r2SCAN gives post-perovskite Al<sub>2</sub>O<sub>3</sub> an atomic volume of 8.2 Å3/atom. In experiments on Al2O3 (R-3c), the volume is 8.48 Å³/atom (diffraction).

r2SCANh gives CdAsP (space group I212121) an atomic volume of 23.7 Å3/atom.

r2SCAN predicts that Tb2Al3Ge4 (space group Cmce) has an atomic volume of 19.2 Å3/atom.

r2SCAN+rVV10 gives CuTaF<sub>6</sub> (space group R-3) an atomic volume of 13.2 Å3/atom.

r2SCAN gives FeAu<sub>3</sub> (space group P4/mmm) an atomic volume of 16.6 Å3/atom.

r2SCAN gives CaSi<sub>7</sub>P<sub>10</sub> (space group P1) an atomic volume of 20.3 Å3/atom.

r2SCAN gives Sc<sub>4</sub>Fe<sub>4</sub>Ge<sub>7</sub> (space group I4/mmm) an atomic volume of 15.7 Å3/atom.

r2SCAN gives AgVI<sub>3</sub> (space group R-3) an atomic volume of 33.5 Å3/atom.